First-principles data

ordered WS0.5Se1.5 (P3m1), neutral vacancy on the Se sublattice (V_{Se}) (site 2 of 3), cell size N_atoms = 24 by PBE+D3(BJ) → calculated width of the largest electronic gap close to EF 0.255 eV, calculated energy gap between occupied and unoccupied states 0.255 eV
ordered GaSe0.5S0.5 (P-6m2), substitutional Cd impurity at the Ga site (Cd_{Ga}) (next to 1 Ga and 3 Se), 1 in every 16 substituted by DFT (LDA) (remark: doubtful: the moment doesn't fit the electron count, so bands are partly filled on this k-mesh) → calculated width of the largest electronic gap close to EF 0.269 eV, calculated energy gap between occupied and unoccupied states 0.000 eV
Al4O8Si (C2/m) by HSE06@PBE → calculated width of the largest electronic gap close to EF 6.579 eV, calculated energy gap between occupied and unoccupied states 6.579 eV [experiment: Al4O8Si (mullite, Pbam): band gap = 7.7 eV (single crystal, electron energy loss)]
ordered K0.2Na0.8Cl (C2/m), neutral O interstitial defect (O_{i}), cell size N_atoms = 30 by HSE06@PBE → calculated width of the largest electronic gap close to EF 5.402 eV, calculated energy gap between occupied and unoccupied states 5.402 eV
pyrite-type germanium oxide, neutral vacancy on the O sublattice (V_{O}), cell size N_atoms = 24 by DFT-PBEsol → calculated width of the largest electronic gap close to EF 0.976 eV, calculated energy gap between occupied and unoccupied states 0.976 eV [experiment: undoped GeO2 (rutile, P42/mnm): band gap = 4.68 eV (10 K, optical absorption)]
Al2GaN3 (P-3m1), neutral vacancy on the N sublattice (V_{N}) (next to 3 Al and 3 Ga), cell size N_atoms = 24 by DFT (LDA) → calculated width of the largest electronic gap close to EF 1.409 eV, calculated energy gap between occupied and unoccupied states 0.000 eV [experiment: Al2GaN3 (alloy, P63mc): band gap = 4.87 eV (film, optical transmittance and reflectance)]
I6Pb2Sn (P-3m1), neutral vacancy on the Sn sublattice (V_{Sn}), cell size N_atoms = 36 by PBE+D3(BJ) (remark: doubtful: the moment doesn't fit the electron count, so bands are partly filled on this k-mesh) → calculated width of the largest electronic gap close to EF 1.788 eV, calculated energy gap between occupied and unoccupied states 0.000 eV
ordered Ga0.6Al0.4As0.8Sb0.2 (Cm) by DFT-HSE06 → calculated width of the largest electronic gap close to EF 0.461 eV, calculated energy gap between occupied and unoccupied states 0.461 eV
ordered In0.4Ga0.2Al0.4N (R3m), neutral In-on-Al antisite (In_{Al}) (site 1 of 2), cell size N_atoms = 30 by HSE06@PBE → calculated width of the largest electronic gap close to EF 1.744 eV, calculated energy gap between occupied and unoccupied states 1.744 eV
KLaO6Ti2 (P4/mmm), substitutional Ba impurity at the K site (Ba_{K}), 1 in every 4 substituted by DFT (LDA) → calculated width of the largest electronic gap close to EF 2.000 eV, calculated energy gap between occupied and unoccupied states 0.000 eV
ordered Ga0.375Al0.625N (P3m1) by DFT-HSE06 → calculated width of the largest electronic gap close to EF 4.444 eV, calculated energy gap between occupied and unoccupied states 4.444 eV
GeSi5 (Cm) by DFT (LDA) → calculated width of the largest electronic gap close to EF 0.337 eV, calculated energy gap between occupied and unoccupied states 0.337 eV
ordered Si2.5Ge0.5N4 (I-4) by HSEsol → calculated width of the largest electronic gap close to EF 5.187 eV, calculated energy gap between occupied and unoccupied states 5.187 eV
ordered AlTa0.5Nb0.5O4 (Cm) by HSE06+D3(BJ) → calculated width of the largest electronic gap close to EF 5.256 eV, calculated energy gap between occupied and unoccupied states 5.256 eV
MoSSe, sheet by DFT-HSE06 → calculated width of the largest electronic gap close to EF 1.954 eV, calculated energy gap between occupied and unoccupied states 1.954 eV
Cd3SeTe2 (P3m1), neutral vacancy on the Te sublattice (V_{Te}) (site 2 of 4), cell size N_atoms = 36 by HSE06@PBE → calculated width of the largest electronic gap close to EF 0.995 eV, calculated energy gap between occupied and unoccupied states 0.995 eV